DFT results

crystal  symmetry  case  functional  result  expt.
HfZrC2  R-3m, rhombohedral  on the lattice of ZrTaC2  DFT-r2SCAN  wavenumber of the lowest-lying optical phonon at the Brillouin zone centre (negative if imaginary) 178.3 1/cm  -
8H-zinc(II) sulfide  P6_3mc, hexagonal  +4.5% uniaxial strain along [0001], other dimensions held  DFT-r2SCAN  wavenumber of the lowest-lying optical phonon at the Brillouin zone centre (negative if imaginary) 33.92 1/cm; mean clamped-ion dielectric constant 5.447; long-wavelength index of refraction (isotropic average) 2.334  unstrained ZnS (F-43m): electronic permittivity = 5.13; unstrained ZnS (phase not stated): refractive index = 2.4 (Ag-activated)
InScN2  Cm, monoclinic  -  SevenNet-0 (machine-learned potential)  wavenumber of the lowest-lying optical phonon at the Brillouin zone centre (negative if imaginary) 81.14 1/cm  -
Li3N (trilithium nitride)  P6/mmm, hexagonal  -0.5% biaxial strain in the (0001) plane  AM05  wavenumber of the lowest-lying optical phonon at the Brillouin zone centre (negative if imaginary) -93.13 1/cm  -
Co4CdO5  I-4m2, tetragonal  -  PET-OMat-S (machine-learned potential)  wavenumber of the lowest-lying optical phonon at the Brillouin zone centre (negative if imaginary) 59.45 1/cm  -
WHfSiGe  Pmmm, orthorhombic  -  DFT-PBE  wavenumber of the lowest-lying optical phonon at the Brillouin zone centre (negative if imaginary) -87.48 1/cm  -
SnGe2C3  Imm2, orthorhombic  on the lattice of SnSi2C3  DFT-PBEsol  wavenumber of the lowest-lying optical phonon at the Brillouin zone centre (negative if imaginary) 148.2 1/cm; mean clamped-ion dielectric constant 8.006; long-wavelength index of refraction (isotropic average) 2.830  -
LiInO  P4/mmm, tetragonal  +1.6% biaxial strain in the (110) plane, other dimensions held  DFT (LDA)  wavenumber of the lowest-lying optical phonon at the Brillouin zone centre (negative if imaginary) 90.76 1/cm  -
MoWO6  Amm2, orthorhombic  +2% biaxial strain in the (001) plane, other dimensions held  CHGNet 0.3.0 (machine-learned potential)  wavenumber of the lowest-lying optical phonon at the Brillouin zone centre (negative if imaginary) -185.5 1/cm  -
AlGaIn2O6  R3, rhombohedral  -  MACE-MPA-0 (machine-learned potential)  wavenumber of the lowest-lying optical phonon at the Brillouin zone centre (negative if imaginary) 134.5 1/cm  -
CdZrO3  Pm-3m  -  MACE-MPA-0 (machine-learned potential)  wavenumber of the lowest-lying optical phonon at the Brillouin zone centre (negative if imaginary) -182.3 1/cm  -
Ge3Sn  P2/m, monoclinic  -  GFN1-xTB (tight binding)  wavenumber of the lowest-lying optical phonon at the Brillouin zone centre (negative if imaginary) 29.26 1/cm  -
vacancy-ordered double perovskite cesium hexachlorotellurate(IV)  -  +2% biaxial strain in the (001) plane, other dimensions held  DFT-PBEsol  wavenumber of the lowest-lying optical phonon at the Brillouin zone centre (negative if imaginary) 33.84 1/cm; mean clamped-ion dielectric constant 3.267; long-wavelength index of refraction (isotropic average) 1.808; optical anisotropy Δn (ne − no) 0.000  -
TiSiO4 (titanium orthosilicate)  Fmmm, orthorhombic  -  rigid-ion Morse (force field)  wavenumber of the lowest-lying optical phonon at the Brillouin zone centre (negative if imaginary) -48.74 1/cm  -
rorisite (CaFCl)  P4/nmm  +3.6% biaxial strain in the (100) plane, other dimensions held  DFT-PBE  wavenumber of the lowest-lying optical phonon at the Brillouin zone centre (negative if imaginary) 93.09 1/cm; mean clamped-ion dielectric constant 2.922; long-wavelength index of refraction (isotropic average) 1.709  unstrained CaFCl (rorisite, P4/nmm): refractive index = 1.635 (at 589 nm, along c)
GaTe (gallium monotelluride)  -  ultrathin sheet, +0.75% biaxial strain in its plane  DFT (LDA)  wavenumber of the lowest-lying optical phonon at the Brillouin zone centre (negative if imaginary) 46.19 1/cm  -
ScInZn4O7  P6_3/mmc, hexagonal  -  DFT-PBE  wavenumber of the lowest-lying optical phonon at the Brillouin zone centre (negative if imaginary) 27.27 1/cm  -
ZnAgLaAs2  P3m1, trigonal  -  MACE-MPA-0 (machine-learned potential)  wavenumber of the lowest-lying optical phonon at the Brillouin zone centre (negative if imaginary) 62.02 1/cm  -
MgGeN2 (magnesium germanium nitride)  R3m, rhombohedral  -  PBE+D3(BJ)  wavenumber of the lowest-lying optical phonon at the Brillouin zone centre (negative if imaginary) 137.0 1/cm  -
CrNaSe2  R-3m, rhombohedral  +4.5% shear strain between [0001] and [1-100]  DFT-PBEsol  wavenumber of the lowest-lying optical phonon at the Brillouin zone centre (negative if imaginary) 103.5 1/cm  -
GeSi3O8  Immm, orthorhombic  +4.5% shear strain between [010] and [100]  PET-OMat-S (machine-learned potential)  wavenumber of the lowest-lying optical phonon at the Brillouin zone centre (negative if imaginary) 181.9 1/cm  -
Pb2SnS3  Immm, orthorhombic  +1.5% biaxial strain in the (001) plane  DFT-PBEsol  wavenumber of the lowest-lying optical phonon at the Brillouin zone centre (negative if imaginary) -78.50 1/cm  -
Si  Ia-3  -1.5% biaxial strain in the (001) plane  DFT (LDA)  wavenumber of the lowest-lying optical phonon at the Brillouin zone centre (negative if imaginary) 155.1 1/cm  -
TiZn2GeO6  R3, rhombohedral  -  DFT-PBE  wavenumber of the lowest-lying optical phonon at the Brillouin zone centre (negative if imaginary) 120.4 1/cm; mean clamped-ion dielectric constant 5.295  -